Calculated properties

Crystal & Space group & Case & Method & Remark & Result & experiment \\
\hline
Sn$_3$S$_2$I$_2$ & C2/m, No. 12 & - & HSE06 & - & calculated band gap E$_g$ 1.09 eV & - \\
GaInPAs & Pmm2, No. 25 & - & PET-MAD-S 1.6 (machine-learned potential) & - & average κ$_L$ at 300 K 26.41 W m⁻¹ K⁻¹; lattice thermal conductivity (κ$_{xx}$ + κ$_{yy}$ + κ$_{zz}$)/3 at 300 K with one isotope per element 26.64 W m⁻¹ K⁻¹ & - \\
Al$_2$RhMo$_5$ & P-4m2, No. 115 & - & r2SCAN+SOC & - & mean atomic volume 15.0 Å³/atom & - \\
Mg$_2$Si$_2$P$_3$Sb & C2, No. 5 & on the lattice of Mg2Si2P3As & r2SCAN & doubtful & low-frequency dielectric constant 10.8 & - \\
MgHgZn2O4 & Pmm2 & - & PBEsol & - & arithmetic mean of the Voigt and Reuss shear moduli 28.22 GPa; aggregate Young's modulus Y (VRH) 78.66 GPa; Poisson's ratio (Voigt–Reuss–Hill average) 0.394; polycrystalline longitudinal sound velocity 4.894 km/s; polycrystalline transverse sound velocity 2.050 km/s; Debye temperature from elastic constants 293.8 K & - \\
V$_2$MgO$_6$ & C2/m, No. 12 & - & PBEsol & doubtful: this method may have relaxed the cell to another structure than the given one; without LO-TO splitting & highest phonon wavenumber at q = 0 (without LO–TO splitting) 1002 1/cm & highest zone-centre phonon = 925 cm⁻¹ (powder, Raman) \\
BaTaO3 & Pm-3m & - & vdW-DF-cx & - & mean atomic volume 13.7 Å³/atom & - \\
PdZrMg$_2$ & P4/mmm, No. 123 & - & LDA & doubtful & average band velocity magnitude at E$_F$ 3.609 10⁵ m/s & - \\